With r2SCAN, we obtain for CsScW2O8 (P-3m1, #164) a volume of 20 Å³/atom.

Calculations on the (100) surface of HfPtGe2 (Pmn21) (7.6 Å film) with LDA (remark: doubtful: it includes the strain energy of another functional's geometry) yield a surface energy of 1.8 J/m2.

Calculations on the (11-20) surface of HgZnSe2 (P3m1) (4.1 Å film) with PET-OMAD-S (machine-learned potential) yield a surface energy of 0.2 J/m2.

Calculations on Si substituting for C in C (Fd-3m) (1 in 54) with PBEsol yield a lattice constant a of 3.589 Å, a mean distance from the doped site to its 4 nearest neighbours of 1.726 Å and a change in volume per atom of 3.024 %.

With PBE, we obtain for a neutral Sc-on-Al antisite defect in ScAlN2 (Pmn21, #31) (calculated in a cell of 32 atoms) a calculated widest gap near the Fermi level of 2.541 eV and a calculated gap between filled and empty levels of 2.541 eV.

Calculations on the (11-20) face of Cd2SSe (P3m1, #156) (d_slab = 6.4 Å) with HSE06 yield an ionization energy of 6.5 eV.

With LDA, we obtain for a neutral Zn-on-Ga antisite defect in MgZnGa4O8 (F-43m, #216) (supercell size: 28 atoms, reference: pure elements) (remark: doubtful: it includes the strain energy of another functional's geometry) a formation energy of 3.0 eV.

With HSE06, we obtain for the (11-20) face of In3As2Sb (P3m1, #156) (d_slab = 6.6 Å) an electron affinity of 4.3 eV.

With PBE, we obtain for a 2D slab of Al5GaSe6 (remark: doubtful) an ionization energy of 5.7 eV.

Calculations on NiRuSi4 (P4/mmm, #123) with PBE yield a volume of 14 Å³/atom.

With LDA, we obtain for the (101) face of TlSe (I4/mcm, #140) (d_slab = 10.3 Å) an electron affinity of 4.7 eV.

With PBE0@PBE, we obtain for the (110) surface of Ga2SeS (Pmn21) (10.4 Å film) a calculated smallest direct gap of 2.897 eV.

Calculations on the (010) face of sinoite (Si2N2O) (d_slab = 11.1 Å) with PBE yield an electron affinity of 3.5 eV.

Calculations on the (010) face of TiNb2N3 (Cmcm, #63) (d_slab = 15.3 Å) with r2SCAN yield a surface energy of 2.2 J/m2.

With PBE, we obtain for Ta-site Nb in D0a TaNi3 (sublattice concentration 1/8) a density of states within about 0.4 eV of the Fermi level of 0.642 states/eV per atom.

With PBEsol, we obtain for γ-TiCu a volume of 14 Å³/atom. Experimentally, it has a volume of 14.22 Å³/atom (diffraction).

With r2SCAN, we obtain for TlIn3S4 (I-42m) a formation energy of -0.4 eV/atom.

With LAK, we obtain for Ge-site Al (next to 4 Ge) in Ge3Sn (P-4m2, #115) (8.33% Al-doped) a density of states within about 0.4 eV of the Fermi level of 0.198 states/eV per atom.

Calculations on a neutral Zr-on-Hf antisite (next to 2 S and 4 Se) in a sheet of Hf2ZrS3Se3 (27-atom cell) with WC (remark: doubtful) yield an ionization energy of 5.8 eV.

With MACE-MPA-0 (machine-learned potential), we obtain for TlBiS2 (R-3m, #166) a volume of 28 Å³/atom. In the lab, TlBiS2 (R-3m) shows a volume of 26.59 Å³/atom (295 K, diffraction).

With PBEsol, we obtain for the (11-20) face of Ti2CO (R-3m, #166) (d_slab = 6.0 Å) a calculated band gap of 0.0 eV.

Calculations on a 2D slab of SiS2 (P21/c, #14) (1-layer-thick film) with PBE+D3(BJ) yield a hole mass (harmonic mean over directions) of 1.436 m_e.

With PBE+D3, we obtain for CdSnO3 (C2/m, #12) a formation energy of -1.3 eV/atom.

With PET-MAD-S 1.6 (machine-learned potential), we obtain for Ga substituting for Ge in Co3NiGeSi3 (R3) (1 in 4) a substitution energy of -0.7 eV.

Calculations on the (111) surface of Cs2HfCl6 (Fm-3m) (11.9 Å film) with PBE (remark: doubtful: it includes the strain energy of another functional's geometry) yield a surface energy of 0.0 J/m2.

Calculations on Ti-site vanadium (site 2 of 2) in orthorhombic La2Ti2O7 (Cmc21, #36) (sublattice concentration 1/8) with r2SCAN yield a substitution energy of 2.1 eV.

Calculations on the (11-20) surface of ZnSnSb2 (R3m) (4.4 Å film) with PBEsol yield a mean distance to the nearest neighbour of 2.657 Å, a distance between the film's outermost nuclei of 3.020 Å and a shortest distance between two atoms of 2.591 Å.

Calculations on the (100) face of orthorhombic PtSi (Pnma, #62) (d_slab = 13.9 Å) with PBEsol yield a density of states within about 0.2 eV of the Fermi level of 0.295 states/eV per atom.

With PBE+D3(BJ), we obtain for HfZrAs2Br2 (P2/m) a mean spacing of the layers of 6.220 Å.

Calculations on the (11-20) face of BeGeAs2 (P3m1, #156) (d_slab = 7.6 Å) with PBEsol yield an electron affinity of 4.6 eV.

With PBE, we obtain for Pb2SnS2Te (I4mm, #107) a calculated band gap of 0.7 eV.

With PBEsol, we obtain for the (010) face of WMo (Cmmm, #65) (d_slab = 8.9 Å) a work function of 4.8 eV.